Within GGA-PBEsol, Ni5AuZn6 [Pmmm] (+2% biaxial strain in the (100) plane) is found to have a DOS within ~0.4 eV of E<sub>F</sub> of 0.372 states/eV per atom, a strain energy of 3.573 meV/atom and an average in-plane stress (σ<sub>xx</sub> + σ<sub>yy</sub>)/2 (tensile > 0) of 2.156 GPa.

Within GGA-PBE, monoclinic NbO<sub>8</sub>TaY<sub>2</sub> [C2, No. 5] (-3% [010] uniaxial strain) is found to have a strain energy of 7.251 meV/atom and a uniaxial stress (tension positive) of -6.104 GPa.

A sheet of Bi2P2SeTe2S3 was studied in GGA-PBE, where its mean nearest-neighbour (NN) spacing equals 2.523 angstrom, its thickness t measured between outermost atomic centres equals 8.023 angstrom, its a equals 3.908 angstrom, its b-axis lattice constant equals 7.476 angstrom and its d<sub>avg</sub> (P site to first-shell neighbours) equals 2.638 angstrom.

A free-standing 2D crystal of SSeW was studied in HSE, where its calculated band gap equals 0.0 eV.

Within GGA-PBE, monoclinic GeN<sub>8</sub>Si<sub>5</sub> [Pm, No. 6] is found to have a softest optical mode frequency at q = 0 (negative if unstable) of 152.5 cm^-1, a mean high-frequency relative permittivity of 4.416 and a directionally averaged long-wavelength refractive index of 2.102.

forsterite (Mg2SiO4) [Pnma] (at 1.5 GPa) was studied in GGA-PBEsol (remark: without LO-TO splitting), where its ω<sub>max</sub>(Γ) equals 973 cm^-1. In experiments on Mg2SiO4 (Pnma) at ambient pressure, the highest zone-centre phonon is 987 cm⁻¹ (single crystal, infrared reflectivity).

rhombohedral B<sub>2</sub>HgO<sub>6</sub>Pb<sub>2</sub> [R-3m, No. 166] was studied in MACE-MPA-0 (machine-learned potential) (remark: without LO-TO splitting), where its ω<sub>max</sub>(Γ) equals 1110 cm^-1.

Within PBE+D3(BJ), tetragonal Be<sub>3</sub>CdO<sub>4</sub> [I-42m, No. 121] is found to have a volume of 9 Å³/atom.

orthorhombic tungsten tetraboride (WB<sub>4</sub>) [Immm, No. 71] (+0.75% biaxial strain parallel to (001)) was studied in LDA (VWN), where its DOS within ~0.2 eV of E<sub>F</sub> equals 0.084 states/eV per atom.

Within SevenNet-l3i5 (machine-learned potential), monoclinic Al<sub>3</sub>AuLi<sub>2</sub>O<sub>6</sub> [C2/m, No. 12] is found to have a VRH shear modulus G of 47.83 GPa, a Young's modulus E in the Hill approximation of 129.0 GPa, a polycrystalline Poisson's ratio ν (Hill average) of 0.348, a polycrystalline longitudinal sound velocity of 6.355 km s⁻¹, a transverse sound velocity v<sub>t</sub> of the polycrystalline aggregate of 3.065 km s⁻¹ and a Debye temperature (elastic) of 467.8 K.

hexagonal C<sub>2</sub>SiZr [P6<sub>3</sub>mc, No. 186] (+2% biaxial strain parallel to (0001)) was studied in HSE, where its calculated minimum direct band gap equals 1.677 eV.

Within SevenNet-l3i5 (machine-learned potential), hexagonal HfLi<sub>2</sub>MoO<sub>4</sub> [P-6m2, No. 187] is found to have a VRH shear modulus G of 23.97 GPa, a Young's modulus E in the Hill approximation of 67.10 GPa, a C11 of 169.4 GPa, a C12 of 92.10 GPa, a C13 of 88.45 GPa and a C33 of 134.5 GPa.

Within GGA-PBEsol, cubic PbTiO3 [Pm-3m] (at 5 GPa) is found to have an a of 3.886 angstrom, a density ρ of 8.576 g/cm^3, a mean nearest-neighbour (NN) spacing of 2.104 angstrom, a minimum distance from Pb to its nearest neighbors of 2.748 angstrom, a longest center-to-vertex distance in the Pb coordination polyhedron of 2.748 angstrom and a relative change in volume ΔV/V<sub>0</sub> of -2.436 %. In the lab, PbTiO3 (P4mm) at ambient pressure shows a density of 7.78 g/cm³ (ceramic). In the lab, PbTiO3 (cubic, Pm-3m) at ambient pressure shows a = 3.97 Å.

trigonal AlCCrTa [P-3m1, No. 164] (under 20 GPa) was studied in r²SCAN, where its a equals 2.900 angstrom, its lattice parameter c equals 12.83 angstrom, its density ρ equals 9.664 g/cm^3, its mean nearest-neighbour (NN) spacing equals 2.163 angstrom, its minimum distance from Ta to its nearest neighbors equals 2.119 angstrom and its longest center-to-vertex distance in the Ta coordination polyhedron equals 2.119 angstrom.

Bi2Te2S [R-3m] (+2.4% biaxial strain in the (0001) plane) was studied in PBE+D3(BJ), where its a equals 4.349 angstrom, its lattice parameter c equals 28.57 angstrom, its density ρ equals 7.508 g/cm^3, its mean nearest-neighbour (NN) spacing equals 3.031 angstrom, its minimum distance from Te to its nearest neighbors equals 3.058 angstrom and its longest center-to-vertex distance in the Te coordination polyhedron equals 3.058 angstrom. Experiment gives unstrained Bi2Te2S (tetradymite, R-3m) a = 4.238, c = 29.589 Å and a density of 7.3 g/cm³.

Within HSE06@PBE, tetragonal HfMg<sub>2</sub>O<sub>6</sub>Sn [I4/m, No. 87] is found to have a calculated minimum direct band gap of 3.739 eV.

Within r²SCAN+D3(BJ), CuPt-ordered Ga2AsSb [R3m] is found to have a DOS within ~0.2 eV of E<sub>F</sub> of 0.011 states/eV per atom.

tetragonal HfO<sub>4</sub>Zr [I-4m2, No. 119] was studied in GW (G0W0@PBE), where its calculated minimum direct band gap equals 6.056 eV.

Within GFN1-xTB (tight binding), orthorhombic NbS<sub>8</sub>W<sub>3</sub> [Pmm2, No. 25] (+2.4% [001] uniaxial strain) is found to have a DOS within ~0.4 eV of E<sub>F</sub> of 0.310 states/eV per atom, a strain energy of 4.878 meV/atom and a uniaxial stress (tension positive) of 3.687 GPa.

Within TPSS, monoclinic SSeTeZn<sub>3</sub> [Cm, No. 8] (-2.4% [010] uniaxial strain) is found to have a calculated band gap of 1.1 eV.

monoclinic GeNi<sub>2</sub>Si [P2<sub>1</sub>, No. 4] (+1% biaxial strain parallel to (001)) was studied in GGA-PBEsol, where its volume equals 12 Å³/atom.

tetragonal NaScTe<sub>2</sub> [I4/mcm, No. 140] was studied in GGA-PBEsol, where its electron band mass equals 0.62 m_e.

Within r²SCAN, orthorhombic Cd<sub>3</sub>Mg<sub>2</sub>O<sub>5</sub> [Imm2, No. 44] is found to have a density ρ of 5.394 g/cm^3, a mean nearest-neighbour (NN) spacing of 2.052 angstrom, an a of 3.404 angstrom, a b-axis lattice constant of 17.69 angstrom, a lattice parameter c of 4.763 angstrom and a ⟨d⟩ from the Cd site to its 4 NNs of 2.201 angstrom.

monoclinic Al<sub>4</sub>As<sub>3</sub>Ga<sub>4</sub>P<sub>5</sub> [Cm, No. 8] was studied in GGA-PBE, where its hole conductivity effective mass (directional harmonic mean) equals 0.231 m_e.

Within GGA-PBE, trigonal Au<sub>3</sub>PdSn [P3m1, No. 156] (-2.25% biaxial strain parallel to (0001)) is found to have a volume of 20 Å³/atom.

trigonal Bi<sub>3</sub>S<sub>2</sub>Sb<sub>3</sub>Se<sub>4</sub> [P3m1, No. 156] (under 1.5 GPa) was studied in DFT-LDA, where its DOS within ~0.4 eV of E<sub>F</sub> equals 0.157 states/eV per atom.

wurtzite SiGe [P63mc] (-3.6% uniaxial strain along [0001]) was studied in Tersoff (force field) (remark: without LO-TO splitting), where its ω<sub>max</sub>(Γ) equals 470 cm^-1. Experiment gives Si0.5Ge0.5 (diamond-type random alloy, Fd-3m) a highest zone-centre phonon of 490 cm⁻¹ (film, 300 K, Raman scattering).

NbO2 [I41/amd] (+3% uniaxial strain along [001]) was studied in GGA-PBEsol, where its calculated band gap equals 0.0 eV. Experimentally, unstrained NbO2 (I41/a) has a band gap of 0.88 eV.

hexagonal MoS<sub>4</sub>Sn [P-6m2, No. 187] (+4.5% [0001] uniaxial strain) was studied in PET-OMat-S+D3(BJ) (machine-learned potential), where its volume equals 20 Å³/atom.

Within GGA-PBEsol, cubic Fe<sub>5</sub>Ti<sub>3</sub> [Im-3m, No. 229] is found to have a net spin moment of 0.5 μB/atom.

rhombohedral CdSnTe<sub>2</sub> [R3m, No. 160] (shear strain of +4.5% between the [1-100] and [11-20] directions) was studied in optB88-vdW, where its calculated band gap equals 0.4 eV.

rhombohedral Ge<sub>2</sub>MgO<sub>6</sub>Zn [R3, No. 146] (-1.6% [11-20] uniaxial strain) was studied in PBE+D3(BJ), where its volume equals 10 Å³/atom.